L10 NiPt (P4/mmm)
functional: revPBE
total magnetic moment per atom: 0.48 μ_B/atom
measured: NiPt (disordered, Fm-3m): saturation moment per atom = 0.25 μB (disordered, vibrating sample magnetometer)

FeCoPt2 (I-4m2), with the lattice vectors of FeCoNi2
functional: PBEsol
total magnetic moment per atom: 1.02 μ_B/atom

MnFeCo2Pt2Ni2 (P4/mmm), biaxially strained by +2.4% in the (001) plane, cell otherwise fixed
functional: r2SCAN
total magnetic moment per atom: 1.60 μ_B/atom

TiVO4 (Pnc2)
functional: r2SCAN
total magnetic moment per atom: 0.17 μ_B/atom

rubidium tetrafluoromanganate(II) (I4/mmm)
functional: mBJ
total magnetic moment per atom: 0.00 μ_B/atom

K2CoF4 (Fmmm)
functional: PBE0
total magnetic moment per atom: 0.00 μ_B/atom

YFe3 (R-3m), -2% biaxial strain in the (0001) plane
functional: PBEsol
total magnetic moment per atom: 1.12 μ_B/atom
measured: unstrained YFe3 (R-3m): net moment = 1.22 μB/atom (at a low temperature)

NbReS4 (P-6m2)
functional: PBE+D3(BJ)
total magnetic moment per atom: 0.04 μ_B/atom

Fe3Co2Pt (P4/mmm)
functional: PBE
total magnetic moment per atom: 1.98 μ_B/atom

YZrFe4 (F-43m)
functional: PBEsol
total magnetic moment per atom: 0.99 μ_B/atom

Co4FeSbO8 (C2/m)
functional: PBE+U
total magnetic moment per atom: 0.36 μ_B/atom

La2MnHfO6 (P4/mmm), at 6 GPa
functional: LAK
total magnetic moment per atom: 0.40 μ_B/atom

CoNi3 (Cmmm), ε_biax = +1% in the (001) plane
functional: r2SCAN
total magnetic moment per atom: 1.01 μ_B/atom
measured: unstrained Co0.25Ni0.75 (alloy, Fm-3m): saturation moment per atom = 0.89 μB

Ni2HfMnO6 (R3)
functional: RPBE
remark: not the ground state
total magnetic moment per atom: 0.70 μ_B/atom

Li2TaOsO6 (R3)
functional: PBE
total magnetic moment per atom: 0.21 μ_B/atom

Heusler TmAu2In
functional: PBEsol
total magnetic moment per atom: 0.35 μ_B/atom